When cesium tetrabromopalladate [P4/mmm, no. 123] is calculated with HSE, the calculated electronic band gap is 2.86 eV.
We ran HSEsol on aluminum orthoarsenate [P3$_1$21, no. 152] and found that its calculated electronic band gap is 5.78 eV.
We ran DFT-LDA on an isolated sheet of rhombohedral indium(II) selenide (1 layer) and found that its calculated electronic band gap is 1.45 eV. Experimentally, InSe (gamma, layered, R3m) has an optical gap of 1.9 eV (few layers, 2 layers, photoluminescence).
We ran HSE06@PBE on an isolated sheet of MoSTe [P-3m1, no. 164] (4 layers) and found that its calculated electronic band gap is 0.54 eV.
We ran r²SCAN on B-diniobium pentoxide and found that its calculated electronic band gap is 3.03 eV. In the lab, Nb2O5 (amorphous) shows a band gap of 3.4 eV.
When Hf$_2$ZrTiO$_8$ [I-4, no. 82] is calculated with SCAN, the calculated electronic band gap is 3.77 eV.
We ran HSE06@PBE on Sn$_2$GeSe$_6$ [P-31m, no. 162] and found that its calculated electronic band gap is 0.74 eV.
We ran HSE on the RuPdSi$_2$(001) surface [P2$_1$, no. 4] (14.2 Å film) and found that its calculated electronic band gap is 0.00 eV.
When YScAl2N4 [Pmm2] is calculated with HSE, the calculated electronic band gap is 1.75 eV.
When Zr$_2$PbSiO$_8$ [I-4m2, no. 119] is calculated with HSE06@PBE, the calculated electronic band gap is 3.86 eV.
When a (111)-oriented film of molybdenum (about 8 Å thick, with Nb for the outermost Mo) is calculated with AM05, the calculated electronic band gap is 0.00 eV.
We ran PBE+D3(BJ) on a sheet of SnGeBi4Se8 [Cm] (1 layer) and found that its calculated electronic band gap is 0.00 eV.
We ran HSE on BiSbAs$_2$O$_8$ [Pm, no. 6] and found that its calculated electronic band gap is 4.53 eV.
We ran GGA-PBEsol on the PbSiGe$_2$(11-20) surface [P3m1, no. 156] (4.1 Å film) and found that its calculated electronic band gap is 0.00 eV.
We ran r²SCAN on Tl$_2$CdGeTe$_4$ [I-42m, no. 121] and found that its calculated electronic band gap is 0.73 eV.
When In$_3$GaSb$_3$P [Pm, no. 6] is calculated with GGA-PBEsol, the calculated electronic band gap is 0.00 eV.
When the (11-20) surface of SnSi3 [P3m1] (4.1 Å film, hydrogen-capped) is calculated with HSE03, the calculated electronic band gap is 3.22 eV.
We ran HSE06@PBE on BaSrOI$_2$ [Ima2, no. 46] and found that its calculated electronic band gap is 4.31 eV.
When the (100) surface of Al5P3As2 [Imm2] (3.9 Å film) is calculated with HSE06@PBE, the calculated electronic band gap is 2.86 eV.
When YAlO3 [P3m1] is calculated with r²SCAN, the calculated electronic band gap is 3.51 eV.
We ran DFT-LDA on the tantalum(III) nitride(11-20) surface [P-6m2, no. 187] (7.3 Å film) and found that its calculated electronic band gap is 0.00 eV. Measurements on bulk TaN (ε, hexagonal B35) find a band gap of 0 eV (a metal, no gap).
We ran GGA-PBE on the SnIn(010) surface [C2/m, no. 12] (11.8 Å film) and found that its calculated electronic band gap is 0.00 eV. Experiment gives bulk SnIn (phase not stated) a band gap of 0 eV (a metal, no gap).
When an isolated sheet of indium(II) telluride [P-6m2, no. 187] (1 layer) is calculated with GLLB-SC, the calculated electronic band gap is 2.59 eV. Experimentally, InTe (P63/mmc) has a band gap of 2.1 eV (film, 1 layer, scanning tunnelling spectroscopy).
When ScInGa$_2$Al$_4$P$_8$ [Pm, no. 6] is calculated with PBE0, the calculated electronic band gap is 2.57 eV.
When the CoNiAs$_2$(11-20) surface [P-3m1, no. 164] (7.2 Å film) is calculated with vdW-DF-C09, the calculated electronic band gap is 0.00 eV.
We ran DFT-LDA on hexagonal lanthanum sesquioxide and found that its calculated electronic band gap is 3.71 eV. In experiments on it, the band gap is 5.4 eV (single crystal, optical absorption edge).
When the rutile germanium(IV) oxide(001) surface [P4$_2$/mnm, no. 136] (7.2 Å film) is calculated with HSE06@PBE, the calculated electronic band gap is 2.32 eV. As measured, bulk GeO2 (rutile, P42/mnm) has a band gap of 4.6 eV.
We ran GGA-PBE on the (110) surface of zinc-blende CdTe [F-43m] (4.7 Å film) and found that its calculated electronic band gap is 1.94 eV. Measurements on bulk CdTe (F-43m) find a band gap of 1.56 eV (0 K).
When Ni$_3$Cu$_3$Al$_2$ [R-3m, no. 166] is calculated with r²SCAN+rVV10, the calculated electronic band gap is 0.00 eV.
We ran DFT-LDA on the Zr$_3$Ga$_2$(100) surface [P4/mbm, no. 127] (11.0 Å film) and found that its calculated electronic band gap is 0.00 eV.
We ran GGA-PBE on the cobalt metal(001) surface [Fd-3m, no. 227] (7.6 Å film) and found that its calculated electronic band gap is 0.00 eV. Measurements on bulk Co (P63/mmc) find a band gap of 0 eV (a metal, no gap).
We ran GGA-PBE on AgSn2 [I4/mmm] and found that its calculated electronic band gap is 0.00 eV.